As substituting for Si (next to 2 Si, 4 Ti and 2 Zr) in ZrTi3Si8 [Amm2] (1 in 24) was studied in PBEsol, where its density of states within about 0.4 eV of the Fermi level equals 0.327 states/eV per atom. Within PBEsol, a neutral missing O atom (v(O)) in delafossite copper indium oxide (28-atom supercell, referenced to the pure elements) is found to have a formation energy of 3.78 eV. Within PBEsol, a neutral Ga-on-B antisite (Ga(B)) (site 3 of 4) in monoclinic Ga₃B₄As₇ [Cm, monoclinic] (42-atom supercell, referenced to the pure elements) is found to have a formation energy of -0.88 eV. Within PBEsol, rhombohedral GaAl₃O₆ [R3, rhombohedral] is found to have a lattice constant a of 4.832 Å, a lattice constant c of 13.12 Å, a density of 4.631 g/cm³, a mean distance to the nearest neighbour of 1.873 Å and a mean distance from Al to its 6 nearest neighbours of 1.921 Å. rhombohedral ScInAl₂O₆ [R3, rhombohedral] was studied in PBEsol, where its electron effective mass equals 0.40 electron masses. monoclinic NaLiGe₂Si₂N₆ [Cm, monoclinic] was studied in r²SCAN (remark: doubtful: it includes the strain energy of another functional's geometry), where its energy of mixing from NaGeSiN3 and LiGeSiN3 in the Cm structure equals 33.33 meV/atom. Within PET-OMat-S (machine-learned potential), BiAsSb2Se3Te3 [Pm] (remark: doubtful: it includes the strain energy of another functional's geometry) is found to have an energy of mixing from Bi2Sb2Se3Te3 and As2Sb2Se3Te3 in the Cm structure of 0.691 meV/atom. ZnCl2 [Pna21] was studied in PBEsol, where its volume equals 25.4 Å³ per atom. Experimentally, ZnCl2 (P21/c) has a volume of 25.10 Å³/atom (diffraction). A (010) slab of orthorhombic SrMgF₄ (strontium magnesium fluoride) [Cmc2₁, orthorhombic] (thickness t = 7.4 Å) was studied in LDA (remark: doubtful: it includes the strain energy of another functional's geometry), where its surface energy equals 0.58 J/m². A neutral In vacancy in orthorhombic InS [Pnnm] (32-atom cell, In-rich) was studied in PBE (remark: doubtful: it includes the strain energy of another functional's geometry), where its formation energy equals 2.96 eV. Within PBE0, neutral interstitial Zn (Znᵢ) in tetragonal Cd₃ZnS₄ [P4̄2m, tetragonal] (biaxial ε∥ = -0.5% on (001), 32 atoms/cell) is found to have a calculated widest gap near the Fermi level of 2.117 eV and a calculated gap between filled and empty levels of 2.117 eV. Within PET-OMat-S (machine-learned potential), the (110) L10 NiPd surface (thickness t = 3.8 Å) is found to have a surface energy of 1.71 J/m². Within PBE+D3, tetragonal Rb₄HCl₃ [P4/mmm, tetragonal] is found to have a hole mass (harmonic mean over directions) of 1.931 m_e. the (100) orthorhombic HfMoN₂ surface [Pnnm, orthorhombic] (thickness t = 7.5 Å) was studied in PBEsol, where its density of states within about 0.2 eV of the Fermi level equals 0.701 states/eV per atom. Within MS2, orthorhombic Pd₂SiGe [Pmc2₁, orthorhombic] (remark: doubtful: it includes the strain energy of another functional's geometry) is found to have an energy of mixing from PdSi and PdGe in the Pnma structure of 12.74 meV/atom. Within PBE, N at the O position (N(O)) in tetragonal ZrO₂ (zirconium dioxide) [P4₂/nmc, tetragonal] (6.25% N doping) is found to have a calculated widest gap near the Fermi level of 2.651 eV and a calculated gap between filled and empty levels of 0.315 eV. In experiments on undoped ZrO2 (tetragonal, P42/nmc), the band gap is 5.8 eV. A neutral Te-on-Ga antisite (Te(Ga)) (next to 1 Ga and 3 Te) in a sheet of Ga₂TeSe (36-atom supercell, referenced to the pure elements) was studied in PBE (remark: doubtful: it includes the strain energy of another functional's geometry), where its formation energy equals 2.38 eV. the (112̄0) trigonal GaInSb₂ surface [P3m1, trigonal] (thickness t = 9.1 Å) was studied in LAK, where its electron affinity equals 3.73 eV. Within PBE, YInSc2Al2N6 [C2] is found to have a hole mass (harmonic mean over directions) of 0.452 m_e. the (010) β-LiAsSe₂ surface (thickness t = 8.1 Å) was studied in revPBE+D3(BJ), where its electron affinity equals 4.43 eV. Within PBEsol, the (010) monoclinic In₄AlP₄Sb surface [Cm, monoclinic] (thickness t = 8.4 Å) is found to have an electron affinity of 3.83 eV. A 2D sheet of monoclinic CoMoS₂Se₂ [Cm, monoclinic] (2-layer) was studied in PBE, where its work function equals 4.83 eV. Within PBE, Zr4Sc2GaTe2 [Amm2] is found to have a calculated band gap of 0.00 eV. Ga at the Fe position (Ga(Fe)) in a sheet of FeI₂ (ferrous iodide) (+0.5% in-plane biaxial strain, 25% Ga doping) was studied in WC (remark: not the ground state), where its spin polarisation near the Fermi level equals -78.80 %, its net spin moment of the cell equals 11.52 μB and its largest spin moment on one atom equals 3.388 μB. the (100) tetragonal Sr₂TiSnO₆ surface [I4/m, tetragonal] (thickness t = 11.3 Å) was studied in PBE, where its ionization energy equals 6.20 eV. the (010) orthorhombic WMoGeSi₃ surface [Amm2, orthorhombic] (thickness t = 9.1 Å) was studied in RPBE (remark: doubtful: it includes the strain energy of another functional's geometry), where its surface energy equals 1.94 J/m². Within PBE, the (112̄0) trigonal Au₃AgIn surface [P3m1, trigonal] (thickness t = 9.2 Å) is found to have a surface energy of 0.63 J/m². triclinic HfPbGeSiO₈ [P1̄, triclinic] was studied in SevenNet-0 (machine-learned potential), where its bulk modulus equals 192 GPa. Within MACE-MPA-0 (machine-learned potential), a neutral missing Ga atom (v(Ga)) (site 1 of 2) in rhombohedral InGa₂AlO₆ [R3, rhombohedral] (40-atom supercell, referenced to the pure elements) is found to have a formation energy of 7.74 eV. A 2D sheet of MoTe₂ (molybdenum ditelluride) was studied in PBEsol, where its electron affinity equals 3.86 eV. A sheet of Ge2SSe [P21/m] (3 layers) was studied in PBE (remark: doubtful), where its electron effective mass equals 0.32 electron masses. A neutral P vacancy in wurtzite GaP [P63mc] (36-atom cell) was studied in PBEsol, where its mean outward shift of the defect site's first shell of neighbours equals -0.179 Å and its largest shift of a host atom equals 0.336 Å.